Simulation summary

According to r2SCAN+rVV10, LiAgTe (space group F-43m) has a theoretical VBM–CBM gap of 1.20 eV.

According to DFT-r2SCAN, Cs2HfS3 (space group Cmcm) has a density of 4.44 g/cc, an E_compound − E_competing phases of -79 meV atom⁻¹ and a cohesive energy Ec of 4.54 eV atom⁻¹.

At the r2SCAN+U level, Li5V3O8 (space group C2/m) shows a mean atomic volume of 8.5 Å³ per atom.

At the r2SCAN+U level, LiCaVO4 (space group I-4) shows a net magnetic moment μ of 0.00 Bohr magnetons per atom.

According to DFT-r2SCAN, RbAgCu2F6 (space group P4/nbm) has a maximum local moment m_max of 0.73 μB, a Js of 0.00 T and a magnetic energy difference ΔE = E_other − EFM (lowest-energy other order) of -53 meV per magnetic atom.

At the DFT-r2SCAN level, Zr2Al (space group I4/mcm) shows a mean atomic volume of 21.0 Å³ per atom.

According to DFT-r2SCAN, B3O4F (space group Fdd2) has a theoretical Eg (direct) of 6.89 eV.

At the PBE force theorem level, Fe2Co (space group I4/mmm) (transition: Curie) shows a paramagnetic Curie temperature θp (force theorem) of 2127 K, a magnon bandwidth from the magnetic force theorem of 1007 meV and a force-theorem spin wave stiffness coefficient of 557 meV Å².

At the DFT-r2SCAN level, GdBiSc2O6 (space group P2_1/m) shows a formation energy per atom of -3.17 eV atom⁻¹.

At the DFT-PBE level, CsTaWO6 (space group Imma) shows a formation energy per atom of -2.51 eV atom⁻¹.

According to DFT-r2SCAN, CaCuFe2O5 (space group Cmcm) has a formation energy per atom of -1.81 eV atom⁻¹.

At the r2SCAN+rVV10 level, Cu2TeCl6 (space group R-3) shows a mean atomic volume of 23.5 Å³ per atom.

At the DFT-PBE level, La2OsIr3Si4 (space group C222) shows a mean atomic volume of 17.9 Å³ per atom.

According to DFT-r2SCAN, Pb2MnHfO6 (space group R3) has a density of 9.88 g/cc and a cohesive energy Ec of 5.44 eV atom⁻¹.

At the DFT-HSE06 level, CsB2F7 (space group C2) shows a theoretical VBM–CBM gap of 9.93 eV.

At the DFT-r2SCAN level, BaLaTi2O6 (space group P4/mmm) shows a formation energy per atom of -3.50 eV atom⁻¹.

According to r2SCAN+rVV10, Ruddlesden-Popper Ba2ZrO4 has a mean atomic volume of 16.8 Å³ per atom. In experiments on Ba2ZrO4 (I4/mmm), the volume is 17.16 Å³/atom (diffraction).

According to r2SCAN+U fit to orders, Fe2OF4 (space group Cc) has a spin-wave bandwidth from exchange constants fitted to magnetic orderings of 68 meV, a θCW (fit to energies of magnetic configurations) of -762 K, a spin-wave speed c from a spin model fitted to the energies of magnetic orderings of 20.3 km/s and a mean-field Néel temperature T_N from energy mapping of 575 K.

At the DFT-PBE level, UOS (space group P4/nmm) shows a maximum local moment m_max of 1.65 μB, a Js of 0.47 T, a magnitude of the spin polarisation P at the Fermi energy of 98 % and a magnetic energy difference ΔE = E_other − EFM (lowest-energy other order) of 24 meV per magnetic atom. Experimentally, it has an ordered moment of 1.9 μB (for U, 4.2 K, neutron diffraction at liquid-helium temperature).

At the DD-r2SCANH with spin-orbit coupling level, BaLu2PtO5 (space group P4/mbm) shows a theoretical VBM–CBM gap of 4.53 eV.

At the DFT-r2SCAN level, Ba3CoNb2O9 (space group P-3m1) shows a theoretical Eg (direct) of 1.43 eV.

At the DFT-r2SCAN level, MoPO4 (space group Cmcm) shows a maximum local moment m_max of 1.63 μB and a magnetic energy difference ΔE = E_other − EFM (lowest-energy other order) of -83.9 meV per magnetic atom.

At the DFT-PBEsol level, Pa3Os2RhP3 (space group P3m1) shows a density of 13.23 g/cc and a DOS at the Fermi level of 0.38 per eV per atom.

At the DFT-PBE level, TlBa2I5 (space group Cc) shows a mean atomic volume of 56.2 Å³ per atom.

At the DFT-r2SCAN level, Sr3Sn4O5Se6 (space group Cm) shows a mean atomic volume of 26.9 Å³ per atom.

At the DFT-r2SCAN level, BaZn2(PO4)2 (space group P321) shows a mean atomic volume of 15.2 Å³ per atom. When BaZn2(PO4)2 (P21/c) is measured, the volume is 14.78 Å³/atom (diffraction).

According to r2SCAN+U, Pb3V2O8 (space group R-3m) has a formation energy per atom of -1.99 eV atom⁻¹. Experiment gives Pb3V2O8 (P21/c) a formation enthalpy of -567.7 kcal/mol, or -1.894 eV/atom (powder, 298.15 K, from the elements, solution calorimetry).

According to DFT-r2SCAN, CaCdB2O5 (space group P1) has a formation energy per atom of -2.54 eV atom⁻¹.

According to DFT-HSE06, CsLiSn2S5 (space group P1) has a theoretical VBM–CBM gap of 2.49 eV.

At the DFT-HSE06 level, Rb3Mg2PbBi3 (space group Pmmn) shows a theoretical Eg (direct) of 0.93 eV.

At the r2SCAN+rVV10 level, Y3BiO4I4 (space group P4mm) shows a density of 6.09 g/cc and a cohesive energy Ec of 5.28 eV atom⁻¹.

At the DFT-r2SCAN level, Ca7Zr3Sb2O18 (space group P3) shows a formation energy per atom of -3.09 eV atom⁻¹.